{"compound": "Au₃In₅Sb", "space_group": "#44", "method": "PET-OMAD-S (machine-learned potential)", "ΔH_f [eV atom⁻¹]": -0.20}
{"compound": "Au₃Sn₂Bi₂", "space_group": "#12", "system": "(110) facet, slab thickness = 12.1 Å", "method": "DFT (PBEsol)", "D(E) averaged from about 0.2 eV below to about 0.2 eV above E_F [states/eV per atom]": 0.461}
{"compound": "Nb₅Co", "space_group": "#123", "method": "DFT (PBEsol)", "D(E) averaged from about 0.4 eV below to about 0.4 eV above E_F [states/eV per atom]": 1.098}
{"compound": "MgPtPdAu", "space_group": "Pmmm", "system": "neutral Au vacancy, 32-atom cell", "method": "MGGAC", "D(E) averaged from about 0.4 eV below to about 0.4 eV above E_F [states/eV per atom]": 0.472}
{"compound": "MgZn4O5", "space_group": "Immm", "method": "HISS", "theoretical band gap E_g [eV]": 4.19, "lab value": "Mg0.2Zn0.8O (wurtzite, P63mc): band gap 3.58 eV (film, 300 K, UV-Vis transmittance and reflectance)"}
{"compound": "TiMnO₄", "space_group": "#13", "method": "DFT (PBEsol)", "remark": "not the ground state", "polycrystalline shear wave velocity [km s⁻¹]": 4.802, "θ_D^el [K]": 751.8}
{"compound": "RhNi", "space_group": "#141", "system": "(100) facet, slab thickness = 3.6 Å", "method": "r²SCAN+SOC", "D(E) averaged from about 0.2 eV below to about 0.2 eV above E_F [states/eV per atom]": 1.218, "largest atomic spin magnetic moment [μB]": 1.040, "highest atom-resolved orbital moment m_L in absolute value [μB]": 0.089}
{"compound": "BaCaZn₂Ge₂", "space_group": "#164", "method": "PET-OMAD-S (machine-learned potential)", "Hill-averaged shear modulus G_H [GPa]": 34.97, "E_VRH [GPa]": 83.86, "C11 [GPa]": 124.4, "C12 [GPa]": 22.19, "C13 [GPa]": 29.02, "C33 [GPa]": 47.59}